Simulation summary

CrSe2 (P63/mmc) was studied in r²SCAN+rVV10, where its calculated smallest direct gap equals 0.50 eV. When CrSe2 (1H (trigonal prismatic) monolayer, P63/mmc) is measured, the band gap is 0.75 eV (monolayer, film, nanostructure, scanning tunneling spectroscopy).

Within hybrid DFT (HSE06), MgTe₂Zn (I4̄2d) is found to have a calculated smallest direct gap of 2.79 eV, a calculated energy gap including spin-orbit interaction of 2.50 eV and a calculated direct band gap with SOC of 2.50 eV.

Within hybrid DFT (HSE06), MnIn2Zr2S6 (C2/m) is found to have a calculated smallest direct gap of 1.74 eV.

Cl₄IrK (C2/c) was studied in hybrid DFT (HSE06), where its calculated smallest direct gap equals 3.65 eV, its calculated energy gap including spin-orbit interaction equals 3.46 eV and its calculated direct band gap with SOC equals 3.50 eV.

Within hybrid DFT (HSE06), CuFeMnO₄ (P4₁22) is found to have a calculated smallest direct gap of 0.74 eV.

Within hybrid DFT (HSE06), C₁₁H₁₅NO (P1̄) is found to have a calculated smallest direct gap of 5.22 eV and a calculated energy gap including spin-orbit interaction of 5.02 eV.

Within hybrid DFT (HSE06), KEuBeF6 (P21/m) is found to have a calculated smallest direct gap of 5.41 eV.

Within hybrid DFT (HSE06), Cs₂F₆NaPu (Fm3̄m) is found to have a calculated smallest direct gap of 4.10 eV.

Ag₂Cl₆RbY (R3) was studied in hybrid DFT (HSE06), where its calculated smallest direct gap equals 3.98 eV and its calculated energy gap including spin-orbit interaction equals 3.90 eV.

dicalcium phosphate (P1) was studied in hybrid DFT (HSE06), where its calculated smallest direct gap equals 7.38 eV and its calculated energy gap including spin-orbit interaction equals 7.38 eV.

AgBr₅CsPu (C2/c) was studied in hybrid DFT (HSE06), where its calculated smallest direct gap equals 3.19 eV.

Within hybrid DFT (HSE06), GeHK (P2₁/m) is found to have a calculated smallest direct gap of 1.08 eV and a calculated energy gap including spin-orbit interaction of 1.06 eV.